Formula; Symmetry; System; experiment; Functional; Volume [Å³/atom]
MnFeF5; Immm; -; -; r²SCAN+U; 13.6
CeMnCo4; F-43m; -; -; r²SCAN; 14.0
germanium diselenide; P-3m1; spin-paired calculation; -; r²SCAN+rVV10; 23.0
Lu2Zn2O5; P2_1/c; -; -; r²SCAN; 12.8
La2MgMn2P2N2; I4/mmm; -; -; r²SCAN; 17.2
Li3BaHoO4; Pc; -; -; r²SCAN; 13.6
LaW4N5; P4/mmm; -; -; r²SCAN; 12.5
LaNdMn2As2Te2; P2_1/m; -; -; r²SCAN+rVV10; 26.9
PdScTe3; R-3m; -; -; r²SCAN+rVV10; 26.7
Ga(HF2)F2; Immm; -; -; r²SCAN+rVV10; 11.4
ordered Cs1.5Na0.5Ga2Te3; C2/m; -; -; r²SCANh; 36.5
MnSb2Se5; R-3m; -; -; r²SCAN+rVV10; 24.7
Eu2Si; Pnma; -; volume = 30.87 Å³/atom (diffraction); r²SCAN; 28.9
AlMo3N5; C222_1; -; -; r²SCAN; 10.1
AuIn2GaO5; P-6m2; -; -; r²SCAN; 12.9
IrMo3Te5; P31m; -; -; r²SCAN+rVV10; 27.1